Simulation summary

CrCu2ZnN [P4/mmm], -4.5% biaxial strain in the (001) plane by r2SCAN meta-GGA => electronic DOS in a window of about ±0.2 eV centered on the Fermi energy 0.276 states/eV per atom, electron spin polarization in an energy window around EF -9.38 %, highest spin magnetic moment among all atomic sites 2.806 Bohr magnetons
Ba2UZnO6 [Fm-3m], +4.5% biaxial strain in the (001) plane by EV93 => direction-averaged optical dielectric constant 4.570, polarization-averaged long-wavelength refractive index 2.138
CaLaZn [I4mm], -0.8% uniaxial strain along [100] by MACE-MPA-0 (machine-learned potential) => cell volume per atom 30.9 Å³/atom
TaAg8 [I4/mmm, No. 139] by DFT (PBEsol) => ΔEf 0.22 eV atom⁻¹
Cs2Au2SeS5 [C2] by OFR2 => calculated energy gap 1.86 eV
Sr2NiO3Br [P4/nmm, No. 129], in the Sr2NiO3Cl lattice by PET-OMat-S (machine-learned potential) => stiffness matrix element C44 44.42 GPa, Poisson's ratio from the Hill-averaged bulk and shear moduli 0.259, polycrystalline longitudinal elastic wave velocity vl 4.904 km/s, polycrystalline transverse sound velocity 2.798 km/s, Debye temperature derived from elastic moduli 367.5 K
Sc4RuCo [I422], at 2 GPa by r2SCAN meta-GGA => ΔV/V0 -1.996 %
Nb3Ru4In [R-3m, No. 166], under biaxial strain of +0.75% in the (0001) plane by r2SCAN meta-GGA => out-of-plane strain ε⊥ for the (0001) orientation -0.683 %
MgSb4O8 [P-1, No. 2] by HSE06 hybrid DFT => calculated energy gap 2.81 eV
Mo15Sn2Se19 [R-3c], -1% biaxial strain in the (0001) plane by DFT (PBEsol) => wavenumber of the lowest-lying optical phonon at the Brillouin zone centre (negative if imaginary) 27.60 cm^-1
Au3Sn4 [C2/m] by DFT (PBEsol) => electronic DOS in a window of about ±0.2 eV centered on the Fermi energy 0.379 states/eV per atom
Eu3SnZnTe5 [R3m, No. 160], 0.5 GPa by r2SCAN meta-GGA => net magnetic moment μ 2.10 μ_B/atom
MoPt3 [Pmmm] by r2SCAN meta-GGA => polycrystalline longitudinal elastic wave velocity vl 4.979 km/s, polycrystalline transverse sound velocity 2.661 km/s, Debye temperature derived from elastic moduli 357.4 K
Pd5Ag [C2/m, No. 12], under biaxial strain of +1% in the (001) plane by PET-OMat-S (machine-learned potential) => strain energy Es 2.369 meV per atom, half-trace of the in-plane stress tensor (compression negative) 2.328 GPa
tetragonal CsPbBr3, under biaxial strain of +2.4% in the (001) plane by DFT (PBEsol) (remark: doubtful: the result may have an error that comes from the set-up or the analysis) => CBM effective mass 0.25 m_0
MgWN2 [P63/mmc] by HSE06 hybrid DFT => calculated energy gap 1.58 eV
BaRhO6I [P312] by HSE06 hybrid DFT => calculated energy gap 3.40 eV
Sn6P3Se4S2 [C2/m, No. 12] by DFT-LDA => electronic DOS in a window of about ±0.4 eV centered on the Fermi energy 0.229 states/eV per atom
Ba2HfBiO6 [P-1, No. 2] by DFT (PBEsol) => cell volume per atom 15.3 Å³/atom
Ta10Nb3 [P-1, No. 2], 6 GPa by DFT (PBEsol) => electronic DOS in a window of about ±0.4 eV centered on the Fermi energy 1.285 states/eV per atom
Zr3Ni4Ge4 [Immm, No. 71] by SevenNet-l3i5 (machine-learned potential) (remark: without LO-TO splitting) => highest phonon wavenumber at q = 0 (without LO–TO splitting) 267 cm^-1
BaCu2S2 [I4/mmm, No. 139], +0.75% [110] uniaxial strain by PET-MAD-S 1.6 (machine-learned potential) => cell volume per atom 19.1 Å³/atom; vs expt.: unstrained BaCu2S2 (Pnma): volume 19.51 Å³/atom (diffraction)
ZrPtSi [P63mc, No. 186] by DFT (PBEsol) => electronic DOS in a window of about ±0.2 eV centered on the Fermi energy 0.253 states/eV per atom
ScPtAuCu [Pmmm, No. 47] by DFT (PBEsol) => ΔEf -0.61 eV atom⁻¹